1. BaVO2 (barium vanadium oxide) in R-3m: HSE06 hybrid DFT (remark: not the ground state) volume 14.3 Å³ per atom
2. BaSr3Ni4Si4 (barium strontium nickel silicide) in I4mm, +2.25% (100) biaxial strain: rev-vdW-DF2 volume 24.4 Å³ per atom
3. Rb4HIBr2 in P2/m: SCAN+rVV10 volume 40.3 Å³ per atom
4. SrLi2SiTe4 in I-42m: HSE06 hybrid DFT volume 30.0 Å³ per atom
5. CaAuSi in P-6m2: DFT (PBEsol) (remark: doubtful: it relaxed to a cell whose proportions differ from the given one's by over 8%) volume 20.3 Å³ per atom
6. At2Br in C2: DFT-LDA volume 39.4 Å³ per atom
7. Pt3S4TeSe in Cm: HSE06+D3(BJ) (remark: doubtful: it relaxed to a cell whose proportions differ from the given one's by over 8%) volume 18.6 Å³ per atom
8. GaPbIO6 in P312, +0.5% biaxial strain in the (0001) plane: MACE-MPA-0 (machine-learned potential) volume 14.7 Å³ per atom
9. AcCuSO6 in P312: DFT (PBEsol) volume 12.1 Å³ per atom
10. intermetallic MoIr3 in P63/mmc: DFT-LDA volume 14.0 Å³ per atom; vs expt.: volume = 14.29 Å³/atom (diffraction)
11. intermetallic Sc3ZrSn2 in P-4m2: MS0 volume 23.7 Å³ per atom
12. CaZnP in C2/m: r2SCAN meta-GGA volume 21.1 Å³ per atom
13. ReB3 (rhenium triboride) in R-3m: SG4 volume 9.0 Å³ per atom
14. In2GaPSb2 in P3m1: PBE0-1/3+SOC volume 29.3 Å³ per atom
15. InAl2NAs2 in P3m1, -3% (0001) biaxial strain: PBEsol+D3(BJ) volume 18.8 Å³ per atom
16. intermetallic Hf2PdCu2 in I4/mmm: SevenNet-l3i5 (machine-learned potential) volume 16.5 Å³ per atom